compound  symmetry  system  measured  theory  remark  result
HfZrCrN3  P3m1  -  -  LDA  -  calculated band gap 0.0 eV
PbCd2SSe2  No. 164  +3.6% isotropic strain within the (0001) plane  -  GGA-PBE  -  cell volume per atom 25 Å³ per atom
Cs2BrI  No. 123  -  -  GW (G0W0@LDA)  -  calculated smallest direct gap 6.037 eV
AgCrSSe  No. 160  under uniaxial strain of +1.5% in the [0001] direction, other dimensions fixed  -  LDA+U  -  largest atomic spin magnetic moment 3.233 Bohr magnetons
AuBS2  No. 122  -  -  MACE-MPA-0 (machine-learned potential)  -  cell volume per atom 16 Å³ per atom
Mo2Se3Te  No. 156  -1.5% axial strain in the [11-20] direction  -  r2SCAN+D3(BJ)  -  E_strain 2.539 meV atom⁻¹; axial stress under uniaxial loading (tensile positive) -2.555 GPa
AgMo3  No. 123  -  -  EAM (force field)  doubtful: it relaxed to a cell whose proportions differ from the given one's by over 8%  cell volume per atom 16 Å³ per atom
TiSSe  No. 156  -  -  PBE+rVV10L  -  DOS within ~0.2 eV of EF 0.259 states/eV per atom; Fermi-surface average of vF 3.675 10⁵ m/s
GaAlS3  No. 148  -  -  PBE+D3(BJ)  doubtful: it includes the strain energy of another functional's geometry  heat of formation -0.9 eV/atom
IrPt2PdSi4  Pm  -  -  MACE-MPA-0 (machine-learned potential)  -  min. optical phonon freq. at Γ (imag. as negative) 50.40 cm-1
La2ScInO6  P21/c  -  -  GGA-PBEsol  -  harmonic mean of the directional hole effective masses 1.154 mₑ
CuAu-ordered InGaSb2  -  -  -  PBE+D3(BJ)  -  cell volume per atom 32 Å³ per atom
tetragonal perovskite BaTiO3  -  -  formation enthalpy -1660 kJ/mol, or -3.441 eV/atom (298 K, Barin's thermochemical tables)  r²SCAN  -  heat of formation -3.5 eV/atom
BaCaF4  No. 166  under biaxial strain of +1.5% in the (11-20) plane, other dimensions fixed  -  GGA-PBE  -  electron effective mass 0.51 mₑ
AgCuGa  No. 107  -  -  GGA-PBEsol  -  DOS within ~0.2 eV of EF 0.241 states/eV per atom; Fermi-surface average of vF 11.25 10⁵ m/s
NaScMn4As4  No. 12  -1% isotropic strain within the (010) plane  -  MACE-MPA-0 (machine-learned potential)  -  cell volume per atom 16 Å³ per atom
NaFeO2  No. 12  +2.4% isotropic strain within the (100) plane  unstrained NaFeO2 (β, Pna21): ordered moment 4.2 μB (for Fe, 290 K)  PW91+U  -  largest atomic spin magnetic moment 4.183 Bohr magnetons
BaY2FeO5  No. 127  -  -  r²SCAN  -  largest atomic spin magnetic moment 3.550 Bohr magnetons
BN  F-43m  -2.4% uniaxial strain along [110]  -  MACE-MPA-0+D3(BJ) (machine-learned potential)  -  min. optical phonon freq. at Γ (imag. as negative) 975.8 cm-1
SiC  No. 156  -  -  r²SCAN  -  ΔE (vs. P63mc phase) 0.97 meV atom⁻¹
TiNbCN  No. 123  -  -  MACE-MPA-0 (machine-learned potential)  -  min. optical phonon freq. at Γ (imag. as negative) 168.6 cm-1
FeCu2  No. 225  -  -  PET-OMat-S (machine-learned potential)  -  heat of formation 0.6 eV/atom
Pb5C3Ge2  No. 156  pressure: 0.5 GPa  -  PET-MAD-S 1.6 (machine-learned potential)  -  cell volume per atom 23 Å³ per atom
NbAs  No. 109  +1.2% isotropic strain within the (001) plane  unstrained NbAs (non-centrosymmetric body-centred tetragonal (NbAs type), I41md): highest zone-centre phonon 268.2 cm⁻¹ (single crystal, 300 K, polarized micro-Raman)  CHGNet 0.3.0 (machine-learned potential)  without LO-TO splitting  ω_max(Γ) 165 cm-1